First-principles data

compound & symmetry & case & measured & method & remark & volume per atom [A^3/atom] \\
\hline
Au₈Ag & I4/mmm, No. 139 & +0.5% uniaxial strain parallel to [110] & - & DFT-r2SCAN & - & 17.7 \\
Mn₂C & Pnnm, No. 58 & +1.6% uniaxial strain parallel to [010] & - & MS-PBEl & doubtful & 10.4 \\
CdZn₃Se₃Te & Imm2, No. 44 & - & - & Stillinger-Weber (force field) & - & 25.4 \\
La₈Pt₂Se₂TeS₃ & C2/m, No. 12 & ε_biax = -0.75% in the (100) plane & - & DFT-PBEsol & - & 26.6 \\
Sc₅SeP₄ & R3̄m, No. 166 & - & - & DFT-PBEsol & - & 18.4 \\
aluminium antimonide & R3̄m, No. 166 & external pressure of 6 GPa & AlSb (F-43m) at ambient pressure: volume = 28.86 Å³/atom (diffraction) & TPSS & - & 20.7 \\
ζ-Ta4C3 & R-3m & - & - & DFT-r2SCAN & - & 12.3 \\
C₁₀H₄Br₂N₄S₄ & P2₁/c, No. 14 & external pressure of 3 GPa & C10H4Br2N4S4 (P21/c) at ambient pressure: volume = 15.41 Å³/atom (296 K, diffraction) & r2SCAN+D4 & - & 13.0 \\
C₅H₅NS₃ & P1̄, No. 2 & - & - & PET-OMat-S+D3(BJ) (machine-learned potential) & - & 12.6 \\
cubic trivanadium silicide & - & +0.5% uniaxial strain parallel to [110] & unstrained V3Si (Pm-3n): volume = 13.15 Å³/atom (diffraction) & CHGNet 0.3.0 (machine-learned potential) & - & 13.0 \\
CoReO₄ & Cmmm, No. 65 & - & - & DFT (LDA) & - & 9.4 \\
nickel & Pm3̄n, No. 223 & - & Ni (Fm-3m): volume = 10.94 Å³/atom (293 K, diffraction) & DFT-HSE06 & doubtful & 11.5 \\
Cd3Hg3S2Te4 & Pm & - & - & PET-OMat-S+D3(BJ) (machine-learned potential) & - & 31.7 \\
RbNa₂P & R3m, No. 160 & - & - & DFT-PBEsol & - & 31.8 \\
Ir₇Zn & Fm3̄m, No. 225 & - & - & DFT-HSE06 & - & 13.9 \\
beta-dimolybdenum nitride & - & - & volume = 11.76 Å³/atom (diffraction) & DFT (LDA) & - & 11.6 \\
In₅AsSb₄ & R3̄m, No. 166 & external pressure of 6 GPa & - & PET-MAD-S 1.6 (machine-learned potential) & - & 24.7 \\
Y2Au5P2 & P4/mmm & - & - & DFT-HSE06 & - & 19.2 \\
Hf₄Ru₃Zn & P4/mmm, No. 123 & external pressure of 4 GPa & - & r2SCAN+SOC & - & 16.7 \\
TaMo₆ & Fmmm, No. 69 & - & - & EAM (force field) & - & 15.9 \\
kesterite CZSiS & I4̄, No. 82 & - & Cu2ZnSiS4 (Pmn21): volume = 18.26 Å³/atom (296 K, diffraction) & DFT-r2SCAN & - & 18.0 \\
NbPtPb & P6̄2m, No. 189 & - & - & DFT-PBEsol & - & 18.6 \\
β-Ga2O3 & C2/m & - & volume = 10.44 Å³/atom (273 K, diffraction) & GFN1-xTB (tight binding) & - & 11.2 \\
ScNbMn2 & P4/mmm & - & - & SevenNet-0 (machine-learned potential) & - & 14.9 \\